* Sn₂O₃ [R-3, #148], +2.4% isotropic strain within the (0001) plane: r2SCAN+rVV10 lattice constant a 5.442 Å, lattice constant c 20.06 Å, density 5.529 g/cm³, mean distance to the nearest neighbour 2.097 Å, shortest distance from Sn to its first shell of neighbours 2.080 Å, longest distance from Sn to its first shell of neighbours 2.165 Å
* CoAlSi [P2₁/m, #11]: DFT-PBEsol lattice constant a 4.538 Å, lattice constant b 3.852 Å, lattice constant c 4.835 Å, density 4.729 g/cm³, mean distance to the nearest neighbour 2.304 Å, β of the conventional cell 108.7 °
* B19 VPt [Pmma, #51], [010] axis strained uniaxially by +0.8%: DFT-r2SCAN lattice constant a 4.369 Å, lattice constant b 2.702 Å, lattice constant c 4.770 Å, density 14.51 g/cm³, mean distance to the nearest neighbour 2.665 Å, shortest distance from Pt to its first shell of neighbours 2.665 Å; vs measured: VPt (Pmma): a = 4.413, b = 2.693, c = 4.767 Å (X-ray powder diffraction, on the paper's own axes)
* Y₃Sc₂InN₆ [C2/m, #12]: DFT-HSE06 lattice constant a 10.54 Å, lattice constant b 4.749 Å, lattice constant c 6.663 Å, density 5.832 g/cm³, mean distance to the nearest neighbour 2.289 Å, β of the conventional cell 108.4 °
* GaAl₃Sb₃As [Pmm2, #25]: DFT-HSE06 lattice constant a 4.280 Å, lattice constant b 8.562 Å, lattice constant c 6.029 Å, density 4.442 g/cm³, mean distance to the nearest neighbour 2.572 Å, shortest distance from As to its first shell of neighbours 2.482 Å
* Pb₂CdS₂Se [P3m1, #156]: DFT-r2SCAN lattice constant a 4.150 Å, lattice constant c 10.18 Å, density 7.325 g/cm³, mean distance to the nearest neighbour 2.885 Å
* Ag₂HgGeSe₂Te₂ [Fmm2, #42], [100] axis strained uniaxially by +3%: DFT-r2SCAN lattice constant a 8.900 Å, lattice constant b 8.870 Å, lattice constant c 12.03 Å, density 6.312 g/cm³, mean distance to the nearest neighbour 2.561 Å, shortest distance from Se to its first shell of neighbours 2.398 Å
* ordered Sc₀.₅Ga₀.₅N [R-3m, #166]: DFT-r2SCAN lattice constant a 3.119 Å, lattice constant c 14.87 Å, density 5.676 g/cm³, mean distance to the nearest neighbour 2.171 Å, shortest distance from Sc to its first shell of neighbours 2.217 Å, longest distance from Sc to its first shell of neighbours 2.217 Å
* IrCuIn₄ [P4/mmm, #123]: DFT-r2SCAN lattice constant a 4.481 Å, lattice constant c 6.316 Å, density 9.363 g/cm³, mean distance to the nearest neighbour 2.740 Å
* Cd4SeTe3 [Pm]: DFT-r2SCAN lattice constant a 7.464 Å, lattice constant b 4.564 Å, lattice constant c 7.889 Å, density 5.631 g/cm³, mean distance to the nearest neighbour 2.750 Å, β of the conventional cell 90.03 °
* Pd₃Ag [Pmm2, #25]: DFT-PBEsol lattice constant a 2.736 Å, lattice constant b 4.584 Å, lattice constant c 4.806 Å, density 11.77 g/cm³, mean distance to the nearest neighbour 2.736 Å
* MgCd₂S₂Te [P3m1, #156], +4.5% isotropic strain within the (0001) plane: DFT-HSE06 lattice constant a 4.457 Å, lattice constant c 10.20 Å, density 4.170 g/cm³, mean distance to the nearest neighbour 2.608 Å, shortest distance from Te to its first shell of neighbours 2.790 Å, longest distance from Te to its first shell of neighbours 2.799 Å
* InGaSSe [R3m, #160], -1% isotropic strain within the (0001) plane: r2SCAN+D3(BJ) lattice constant a 3.750 Å, lattice constant c 24.48 Å, density 4.939 g/cm³, mean distance to the nearest neighbour 2.484 Å, shortest distance from Se to its first shell of neighbours 2.586 Å, longest distance from Se to its first shell of neighbours 2.586 Å
* VRh₂Pt [P4/mmm, #123]: DFT-r2SCAN lattice constant a 3.828 Å, lattice constant c 3.770 Å, density 13.58 g/cm³, mean distance to the nearest neighbour 2.686 Å
* ZnSiN₂ [R-3m, #166], pressure: 6 GPa: DFT-PBEsol lattice constant a 2.801 Å, lattice constant c 14.77 Å, density 6.029 g/cm³, mean distance to the nearest neighbour 1.972 Å, shortest distance from N to its first shell of neighbours 1.905 Å, longest distance from N to its first shell of neighbours 1.905 Å
* ordered In₀.₂Al₀.₈P [R3m, #160]: DFT-r2SCAN lattice constant a 3.927 Å, lattice constant c 48.19 Å, density 2.922 g/cm³, mean distance to the nearest neighbour 2.380 Å, shortest distance from In to its first shell of neighbours 2.480 Å, longest distance from In to its first shell of neighbours 2.550 Å